Calculated properties

MEAM (force field) gives CoFe [P-6m2] a volume of 11.4 Å³ per atom. In the lab, CoFe (Pm-3m) shows a volume of 11.66 Å³/atom (diffraction). DFT-PBE predicts that CoCuAl2 [P4/mmm] has a volume of 12.5 Å³ per atom. EAM (force field) predicts that Fe<sub>6</sub>CoPt [P4/mmm] (-2.4% [110] uniaxial strain) has a volume of 11.4 Å³ per atom. MACE-MPA-0 (machine-learned potential) predicts that LiAlNb<sub>2</sub>O<sub>6</sub> [Pmm2] (at p = 2 GPa) has a volume of 11.9 Å³ per atom. DFT-PBE predicts that InAs ((001)-plane biaxial strain: -1.6%) has a volume of 29.2 Å³ per atom. Experimentally, unstrained InAs (F-43m) has a volume of 27.79 Å³/atom (diffraction). DFT-PBEsol predicts that Mn<sub>3</sub>CdZn<sub>2</sub> [Cmmm] (remark: doubtful) has a volume of 13.9 Å³ per atom. SevenNet-l3i5+D3(BJ) (machine-learned potential) predicts that W<sub>2</sub>SeTe<sub>3</sub> [P3m1] ((0001)-plane biaxial strain: -0.8%) has a volume of 23.0 Å³ per atom. DFT-PBE gives Ga<sub>2</sub>Al<sub>2</sub>N<sub>3</sub>As [Cm] a volume of 14.0 Å³ per atom. MACE-MPA-0 (machine-learned potential) gives CoAuGa2Al2 [R-3m] a volume of 17.2 Å³ per atom. DFT-PBE predicts that KBa<sub>6</sub>Sc [P-6m2] has a volume of 56.4 Å³ per atom. DFT-PBEsol predicts that TiMn<sub>6</sub>Al<sub>3</sub>As<sub>3</sub> [P-6m2] has a volume of 13.5 Å³ per atom. DFT-PBEsol predicts that monoclinic LiBO<sub>2</sub> (at p = 4 GPa) has a volume of 8.3 Å³ per atom. Measurements on LiBO2 (P21/c) at ambient pressure find a volume of 9.26 Å³/atom (diffraction). PET-OMAD-S (machine-learned potential) gives rock-salt LiCl [Fm-3m] a volume of 16.2 Å³ per atom. Experimentally, it has a volume of 17.00 Å³/atom (diffraction). LAK predicts that GeSiO<sub>4</sub> [P-42<sub>1</sub>m] has a volume of 8.6 Å³ per atom. DFT-PBE gives WMoGeSi<sub>3</sub> [Cm] ((001)-plane biaxial strain: +3%) a volume of 14.9 Å³ per atom. PET-OMat-S (machine-learned potential) gives VCrN<sub>2</sub> [Pmm2] a volume of 8.3 Å³ per atom.